When orthorhombic Ni2YLaC4 (Amm2) is calculated with DFT-r2SCAN, the magnetic moment per atom is 0.00 Bohr magnetons per atom. We ran DFT-HSE06 on triclinic NaHP2O6 (P1) and found that its magnetic moment per atom is 0.00 Bohr magnetons per atom. When CaPdF6 (R-3) is calculated with DFT-r2SCAN, the heat of formation is -2.53 eV/atom. When KPaO3 (Pm-3m) is calculated with DFT-r2SCAN, the mass per unit volume is 6.39 g cm⁻³ and the atomisation energy per atom is 6.49 eV/atom. We ran a Pourbaix diagram (r2SCAN+rVV10, with tabulated energies of ions and oxides) on hexagonal Mo3RbTe3 (P6_3/m) and found that its atomic fraction lost to dissolution or gas evolution at pH 0 and 0 V (excluding O and H) is 57 % and its volume ratio of oxygen-containing solid products to the parent phase at pH 0 and 0 V is 0.0. We ran DFT-HSE06 on rhombohedral In2MgNa2S5 (R3m) and found that its calculated minimum vertical gap between the valence and conduction bands is 1.50 eV. We ran DFT-PBE on cubic GaV7 (Pm-3) and found that its heat of formation is -0.10 eV/atom. We ran r2SCAN+rVV10 on orthorhombic NbTlS3 (Pnma) and found that its heat of formation is -0.92 eV/atom. We ran r2SCAN+rVV10 on ThMnPO (P4/nmm) and found that its calculated energy band gap is 0.00 eV. We ran DFT-r2SCAN on Tl2CdPdCl6 (I4/mmm) and found that its mass per unit volume is 5.13 g cm⁻³, its energy relative to competing phases is 73 meV per atom and its atomisation energy per atom is 2.76 eV/atom. When cubic perovskite cesium magnesium trichloride is calculated with r2SCAN0, the magnetic moment per atom is 0.00 Bohr magnetons per atom. When triclinic Mg2B2O5 (magnesium pyroborate) (P-1) is calculated with DFT-PBE, the calculated energy band gap is 5.09 eV.